Crystal, Space group, System, Method, Remark, Result, measured
L10 PtFe, P4/mmm, -, TPSS, -, magnetic moment per atom 1.6 μB per atom, net moment 1.7 μB/atom
LuO6Sc2Y, P3m1, -, SevenNet-l3i5 (machine-learned potential), -, mean atomic volume 12 Å^3/atom, -
AlGa3P4, Amm2, "(001) biaxial strain, ε∥ = +1.5%, ε⊥ = 0", GFN1-xTB (tight binding), -, elastic strain energy 4.701 meV/atom; avg. in-plane stress (+ = tension) 2.195 GPa, -
Co3NiSi8, Cmmm, "+1.6% biaxial strain in the (001) plane, other dimensions held", PET-MAD-S 1.6 (machine-learned potential), -, elastic strain energy 7.219 meV/atom; avg. in-plane stress (+ = tension) 5.569 GPa, -
Ga2LaO6Y, Fm-3m, -, MACE-MPA-0 (machine-learned potential), -, lowest optical phonon frequency at Γ (imaginary shown as negative) -274.5 cm^-1, -
Zr2SSe2Te, P3m1, on the lattice of Mo2SSe2Te, DFT-LDA, doubtful, average DOS within approximately ±0.4 eV of the Fermi level 0.661 states/eV per atom, -
CdGeIn2O6, P-6m2, 16 GPa, GGA-PBE, -, average DOS within approximately ±0.2 eV of the Fermi level 0.092 states/eV per atom, -
delafossite AgN2Ta, -, biaxially strained by -1% in the (0001) plane, r²SCAN, -, hole effective mass mh* harmonically averaged over directions 0.350 mₑ; elastic strain energy 3.831 meV/atom; avg. in-plane stress (+ = tension) -4.377 GPa, -
GaInN2, P-4m2, biaxially strained by +1% in the (001) plane, DFT-LDA, -, lowest optical phonon frequency at Γ (imaginary shown as negative) 148.4 cm^-1, -
Zn4SnSiO8, I-4, -, rigid-ion Morse (force field), -, Voigt–Reuss–Hill shear modulus 33.08 GPa; E_VRH 90.94 GPa; elastic stiffness c11 139.3 GPa; elastic stiffness c12 100.2 GPa; elastic stiffness c13 115.2 GPa; elastic stiffness c33 163.9 GPa, -
Pb2HfTiO6, Pmm2, -0.75% uniaxial strain along [010], MACE-MPA-0 (machine-learned potential), -, elastic strain energy 0.413 meV/atom; uniaxial normal stress (compression negative) -1.251 GPa, -
Ag5CuSn2, Pmm2, -1.5% axial strain in the [100] direction, MACE-MPA-0 (machine-learned potential), -, mean atomic volume 19 Å^3/atom, -